Simulation summary

We ran r2SCAN+rVV10 on LaGeSe3 [P2_1/c, no. 14] and found that its shear modulus G is 30 GPa and its Young's modulus E is 75 GPa. We ran r²SCAN on SrGa2(SeO3)4 [P-1, no. 2] and found that its r2SCAN electronic dielectric constant is 3.42. We ran r²SCAN on Y2AgGaO5 [P31m, no. 157] and found that its conduction-band density of states effective mass is 0.48 m₀, its density of states effective mass of holes m_dh is 10.25 m₀, its smallest splitting between the lowest and next conduction bands near the conduction band minimum is 1.00 eV, its electron effective mass in the lightest direction is 0.42 m₀, its m*_e along the heaviest axis is 0.53 m₀ and its absolute CBM offset between spin channels is 0.00 eV. We ran r²SCAN on Bi3AsO6 [P2_1/m, no. 11] and found that its D_calc is 7.94 g/cm^3 and its cohesive energy E_c is 3.94 eV/atom. When LuHfN2 [I4_1/amd, no. 141] is calculated with r²SCAN, the formation energy from the elements is -2.0 eV/atom. When MgPt3(10-11) [P6_3/mmc, no. 194] is calculated with r²SCAN, the specific surface energy is 1.7 J/m². We ran r²SCAN on the (001) surface of Mn2Pd5Pb [C2/m] (remark: on (001), with the saddle 0.01 eV below the gas) and found that its activation barrier E_a for dissociative adsorption of H2S(g) calculated with the r2SCAN functional is 0.00 eV. We ran r²SCAN on Zr5CTe3 [C2/m, no. 12] and found that its bulk modulus B is 77 GPa. When MnTiN2 [I4_1/amd, no. 141] is calculated with r²SCAN, the magnetic moment per atom is 0.9 μB per atom. We ran r²SCAN on a neutral vacant O site in Pb2Sc4HfO12 [P-1, no. 2] and found that its change in net magnetic moment per vacancy is 0.00 Bohr magnetons. We ran HSE on M'-YTaO4 [P2/c] and found that its computed band gap is 5.7 eV. Measurements on it find an optical gap of 5.1 eV (at an unstated temperature, from absorption and luminescence, on a powder). We ran r²SCAN on MgAlO(BO3) [Pmc2_1, no. 26] and found that its magnetic moment per atom is 0.0 μB per atom.